Calculated properties

hybrid DFT (HSE06) gives Li2PbSiS4 in I-42m a theoretical min. direct gap of 3.10 eV. When it is measured, the band gap is 2.51 eV (tetragonal).
hybrid DFT (HSE06) predicts that RbF3 (rubidium fluoride) in P212121 has a theoretical min. direct gap of 4.34 eV.
hybrid DFT (HSE06) predicts that La3BiS6 in R-3 has a theoretical min. direct gap of 3.21 eV.
hybrid DFT (HSE06) gives Rb2PuSe3 (rubidium plutonium selenide) in C2/m a theoretical min. direct gap of 1.32 eV.
hybrid DFT (HSE06) gives Ho4MgS7 in Cm (remark: 4f levels left out) a theoretical min. direct gap of 2.18 eV.
hybrid DFT (HSE06) predicts that Mg2CoCr3S8 (magnesium cobalt chromium sulfide) in R-3m has a theoretical min. direct gap of 2.26 eV.
hybrid DFT (HSE06) predicts that monoclinic ErO(OH) (remark: 4f levels left out) has a theoretical min. direct gap of 5.81 eV.
r2SCANh predicts that Li2NiO2F in C2/m has a theoretical min. direct gap of 2.02 eV, a theoretical density of 4.20 g cm⁻³ and an energy above the convex hull of competing phases of 3 meV per atom.
hybrid DFT (HSE06) predicts that As2TeSe2 in R-3m has a theoretical min. direct gap of 0.59 eV.
hybrid DFT (HSE06) gives InGa3N4 in P-43m a theoretical min. direct gap of 2.16 eV, a theoretical density of 6.40 g cm⁻³ and an energy above the convex hull of competing phases of 74 meV per atom. When In0.25Ga0.75N (alloy, wurtzite, P63mc) is measured, the band gap is 2.71 eV (film, spectroscopic ellipsometry).
r2SCANh gives MgBeTe2 (magnesium beryllium telluride) in I-42d a theoretical min. direct gap of 3.02 eV, a theoretical Eg^SOC of 2.76 eV, a theoretical density of 4.34 g cm⁻³ and an energy above the convex hull of competing phases of 39 meV per atom.
hybrid DFT (HSE06) gives Rb2GeSe3 in C2/m a theoretical min. direct gap of 2.61 eV, a theoretical density of 3.70 g cm⁻³ and an energy above the convex hull of competing phases of -21 meV per atom.
hybrid DFT (HSE06) gives Ba2HgI6 (barium mercury iodide) in P21/c a theoretical min. direct gap of 2.61 eV and a theoretical Eg^SOC of 2.47 eV.
hybrid DFT (HSE06) predicts that corundum-type Mg4Nb2O9 has a theoretical min. direct gap of 5.38 eV, a theoretical density of 4.41 g cm⁻³ and an energy above the convex hull of competing phases of -21 meV per atom.
hybrid DFT (HSE06) predicts that Sr6CdHf(BO3)6 in R-3 has a theoretical min. direct gap of 6.09 eV and a theoretical Eg^SOC of 6.01 eV.
DFT (r2SCAN) predicts that Sr2Ti3O8 (strontium titanium oxide) in Pmmn has a theoretical min. direct gap of 2.61 eV.
hybrid DFT (HSE06) predicts that CuCdAlTe3 (copper cadmium aluminum telluride) in Cm has a theoretical min. direct gap of 1.47 eV, a theoretical Eg^SOC of 1.32 eV, a theoretical density of 5.40 g cm⁻³ and an energy above the convex hull of competing phases of 19 meV per atom.
hybrid DFT (HSE06) predicts that BaCrF7 in P21/c has a theoretical min. direct gap of 0.22 eV.
hybrid DFT (HSE06) gives LaSnSbO6 in P312 a theoretical min. direct gap of 5.25 eV, a theoretical Eg^SOC of 5.11 eV, a theoretical density of 6.16 g cm⁻³ and an energy above the convex hull of competing phases of -14 meV per atom.
hybrid DFT (HSE06) gives RbCuHfTe3 (rubidium copper hafnium telluride) in Pnma a theoretical min. direct gap of 0.59 eV, a theoretical Eg^SOC of 0.39 eV, a theoretical density of 6.29 g cm⁻³ and an energy above the convex hull of competing phases of 12 meV per atom.
hybrid DFT (HSE06) predicts that Ca3In2O6 (calcium indium oxide) in Pmc21 has a theoretical min. direct gap of 3.84 eV, a theoretical Eg^SOC of 3.84 eV, a theoretical density of 5.07 g cm⁻³ and an energy above the convex hull of competing phases of 32 meV per atom.
hybrid DFT (HSE06) predicts that GaOF in Pmn21 has a theoretical min. direct gap of 4.15 eV, a theoretical density of 5.50 g cm⁻³ and an energy above the convex hull of competing phases of 46 meV per atom.
hybrid DFT (HSE06) gives CuHgSI in Pna21 a theoretical min. direct gap of 1.79 eV and a theoretical Eg^SOC of 1.73 eV.
hybrid DFT (HSE06) predicts that AuI in P42/ncm has a theoretical min. direct gap of 2.61 eV.